Calculated properties

According to HSE06, the (001) surface of YScTe3 (P21/m) (ending in Te over Y, from the bulk band edges) has an EA of 5.66 eV.
According to HSE06, the (110) face of spinel MnGa2O4 (terminated by a half layer of Ga over O, from the bulk band edges) has an EA of 3.41 eV.
At the r²SCAN level, the (11-20) face of Mg2InSbO6 (#146) (terminated by O over O and O, from the bulk band edges) shows an EA of 4.89 eV.
According to r2SCAN+rVV10, the (100) face of Ga(NH3)F3 (#39) (terminated by a half layer of F over H, from the bulk band edges) has an EA of 2.48 eV.
According to r2SCAN+U, the (10-1) surface of CrV3O9 (C2/c) (ending in O over O, from the bulk band edges) has an EA of 6.94 eV.
At the HSE06 level, the (10-10) face of BaIrSbO6 (#149) (terminated by Sb over 2 O, from the bulk band edges) shows an EA of 4.46 eV.
According to r2SCAN+rVV10, the (1-10) face of C12H10Eu2O16 (#2) (terminated by H over a half layer of O and H, from the bulk band edges) has an EA of 6.75 eV.
At the r2SCAN+rVV10 level, the (010) face of Ba2LaInTe5 (#36) (terminated by LaTe over Te, from the bulk band edges) shows an EA of 3.97 eV.
According to HSE06, the (001) face of SrFeTeO6 (#5) (terminated by a half layer of Sr over O, from the bulk band edges) has an EA of 2.75 eV.
According to r²SCAN, the (011) surface of CuGaTeS (I212121) (ending in Cu over Te, from the bulk band edges) has an EA of 4.16 eV.
According to HSE06, the (001) face of Li3RhH6 (#62) (terminated by H over a half layer of Li and 2 H, from the bulk band edges) has an EA of 2.46 eV.
According to r2SCAN+rVV10, the (011) surface of C9H10AgNO2 (P21) (ending in half a plane of H over H, from the bulk band edges) has an EA of 1.46 eV.
According to HSE06, the (11-2) surface of Y5Ru2O12 (C2/m) (ending in O over RuO4, from the bulk band edges) has an EA of 4.12 eV.
At the HSE06 level, the (10-10) face of CsNiBr3 (#194) (terminated by Cs over Br, from the bulk band edges) shows an EA of 2.51 eV.
At the HSE06 level, the (010) face of Ba5Nb2O10 (#36) (terminated by O over 2 Ba and O, from the bulk band edges) shows an EA of 0.20 eV.
According to r²SCAN, the (112) surface of Sr3AlO4F (I4/mcm) (ending in half a plane of Sr4O2 over 2 O, from the bulk band edges) has an EA of -2.10 eV.
According to r2SCAN+rVV10, the (001) face of Ag2CdSnTe4 (#121) (terminated by a half layer of Ag over 2 Te, from the bulk band edges) has an EA of 4.72 eV.
At the HSE06 level, the (010) face of LiAsO3 (#15) (terminated by Li over a half layer of O and Li, from the bulk band edges) shows an EA of 3.36 eV.
According to r2SCAN+rVV10, the (01-1) face of H5As3O10 (#2) (terminated by a half layer of H over H and O, from the bulk band edges) has an EA of 3.59 eV.
At the HSE06 level, the (100) surface of RhSi3P3 (P21) (ending in half a plane of Si over Si2P, from the bulk band edges) shows an EA of 4.01 eV.
At the r2SCAN+rVV10 level, the (011) face of BaLaBi2S6 (#14) (terminated by S over S, from the bulk band edges) shows an EA of 4.04 eV.
At the r²SCAN level, the (011) face of CuInSeS (#24) (terminated by Se over In, from the bulk band edges) shows an EA of 4.90 eV.
According to HSE06, the (001) surface of Ba4Sn3O10 (I4/mmm) (ending in O over Ba, from the bulk band edges) has an EA of 1.67 eV.
According to r²SCAN, the (010) face of Cu2ZnSiSeS3 (#8) (terminated by CuS over ZnSiSeS, from the bulk band edges) has an EA of 4.11 eV.
At the r2SCAN+rVV10 level, the (110) face of ordered Mg0.5Zn0.5Se (#26) (terminated by MgZnSe2 over MgZnSe2, from the bulk band edges) shows an EA of 3.78 eV.
At the r2SCAN+rVV10 level, the (100) face of InSe (#58) (terminated by Se over In and Se, from the bulk band edges) shows an EA of 5.57 eV. When InSe (layered, R3m) is measured, the electron affinity is 4.45 eV (few layers).
According to r²SCAN, the (010) face of CsN3O4 (#29) (terminated by Cs over O, O and N, from the bulk band edges) has an EA of 2.75 eV.
According to HSE06, the (110) face of cavoite (CaV3O7) (terminated by O over V, from the bulk band edges) has an EA of 2.89 eV.
At the r2SCAN+rVV10 level, the (001) surface of HgCN2 (P21/c) (ending in N over N and C, from the bulk band edges) shows an EA of 3.07 eV.
According to HSE06, the (111) face of BaAuSeF (#67) (terminated by a half layer of Au over Se, from the bulk band edges) has an EA of 3.08 eV.
According to r2SCAN+rVV10, the (210) face of ordered CdTe0.875Se0.125 (#216) (terminated by 2 Cd (out of 3 Cd) over Te3Se, from the bulk band edges) has an EA of 4.67 eV.
At the r2SCAN+rVV10 level, the (001) face of C24H24Cl6Cu2N4O8 (#2) (terminated by Cl (out of CCl) over Cl, C, 2 H, Cl (out of CCl), H, C (out of CH), OH, C, CuO2H2 (out of CuO2H3) and O, from the bulk band edges) shows an EA of 4.66 eV.